Simulation summary

We ran HSE06 on Li11MgNi4Ag2 [Cm, #8] and found that its calculated band gap is 0.00 eV.
When the AgTeI (100) surface [C2/m, #12] (10.9 Å thick) is calculated with HSE06, the calculated band gap is 0.96 eV.
We ran HSE06 on a (001) film of ScIrAl2 (about 14 Å thick (on the ordered crystal's own axes), with Ga for the outermost Al) and found that its calculated band gap is 0.00 eV.
We ran PBEsol on the (11-20) surface of Sc4Ag2CuAl [R-3m] (11.8 Å film) and found that its calculated band gap is 0.00 eV.
When the (100) surface of In2GaAl2As5 [C2] (18.5 Å film) is calculated with HSE06, the calculated band gap is 1.66 eV.
We ran PBEsol+DMFT on the ScMnSi (100) surface [P4/nmm, #129] (7.5 Å thick) and found that its calculated band gap is 0.00 eV.
When RbAgF2 [R-3m, #166] is calculated with PBEsol+D3, the calculated band gap is 2.74 eV.
We ran HSE06 on the BaMg3 (0001) surface [P63/mmc, #194] (5.4 Å thick) (remark: doubtful) and found that its calculated band gap is 0.29 eV.
When the (110) surface of YAg8 [I4/mmm] (18.6 Å film) is calculated with r2SCAN, the calculated band gap is 0.00 eV.
When HgZn2S3 [R3m, #160] is calculated with WC, the calculated band gap is 0.80 eV.
When the Y2PtSi (010) surface [Amm2, #38] (5.9 Å thick) is calculated with r²SCAN+SOC, the calculated band gap is 0.00 eV.
We ran PBEsol on Cd3Zn2Te4Se [Cm, #8] and found that its calculated band gap is 0.62 eV.
We ran HSE06 on the InGa3 (100) surface [I4/mmm, #139] (10.2 Å thick) and found that its calculated band gap is 0.00 eV.
As measured, bulk Pb4GeSe5 (alloy, Fm-3m) has a band gap of 0.35 eV (300 K). We ran LDA on the Pb4GeSe5 (100) surface [I4, #79] (9.5 Å thick) and found that its calculated band gap is 1.09 eV.
We ran HSE03 on the KMnCl3 (100) surface [P4/mbm, #127] (6.9 Å thick) (remark: not the ground state) and found that its calculated band gap is 4.15 eV.
We ran PBEsol on Y3Ni2Ag3 [P-62m, #189] and found that its calculated band gap is 0.00 eV.